Computed values

ordered Ba0.5Sr0.5Ga2Te4 (space group #5), +0.75% uniaxial strain parallel to [001] | PBEsol | cell volume per atom 33 Å3/atom
Ti4VCrC4 (space group #12) | SevenNet-0 (machine-learned potential) | VRH shear modulus G 63.90 GPa | isotropic Young's modulus in the Voigt–Reuss–Hill (VRH) scheme 161.8 GPa | isotropic Poisson ratio (VRH) 0.266 | longitudinal acoustic velocity (polycrystalline average) 6.324 km s⁻¹ | vt (polycrystal) 3.568 km s⁻¹ | Debye temperature from elastic constants 526.1 K
VWGe4 (space group #26) | rSCAN | formation energy per atom 0.0 eV/atom
Ta2W3CN4 (space group I4/mmm) | PBE (remark: doubtful: it includes the strain energy of another functional's geometry) | formation energy per atom -0.3 eV/atom
strontium titanium trioxide (space group #99) | PBEsol | formation energy per atom -3.3 eV/atom [observed: SrTiO3 (perovskite, Pm-3m): formation enthalpy -397 kcal/mol (298 K)]
Mg2ScNbO6 (space group Pmm2) | SevenNet-0 (machine-learned potential) | cell volume per atom 14 Å3/atom
carborundum (space group #194), under 4 GPa | rev-vdW-DF2 | change in cell volume -9.002 %
Sr2RuTaO6 (space group #123) | PBEsol | cell volume per atom 13 Å3/atom
ScTeCl, sheet, -2% uniaxial strain along a shortest lattice vector | r2SCAN | theoretical energy gap 2.4 eV
ordered Hf0.5Zr0.5O2 (space group #115), -3% uniaxial strain parallel to [001] | PW91 | energy relative to the unstrained structure 9.782 meV per atom | uniaxial normal stress (compression negative) -9.499 GPa
ordered CdSe0.5Te0.5 (space group #156) | revPBE | formation energy per atom -0.5 eV/atom
ordered Mg0.5Zn0.5O (space group #166), -2% uniaxial strain parallel to [0001] | HSE06@PBE | theoretical lowest direct band-gap energy E_dir 4.934 eV [observed: Mg0.5Zn0.5O (alloy, P63mc): band gap 4.5 eV (film)]
CuZnO2 (space group R3m) | MACE-MPA-0 (machine-learned potential) | min. optical phonon freq. at Γ (imag. as negative) 69.00 cm^-1
lanthanum cobaltate (space group #74), -4.5% equibiaxial strain in (010) | PBE | theoretical energy gap 0.0 eV [observed: unstrained LaCoO3 (R-3c): band gap 0.3 eV]
Pb6S3SeTe2 (space group #12), -0.8% uniaxial strain parallel to [100] | PBE | cell volume per atom 30 Å3/atom
ordered Ga0.5In0.5As0.5Sb0.5 (space group #160), +3% uniaxial strain parallel to [0001] | revTPSS | theoretical energy gap 0.0 eV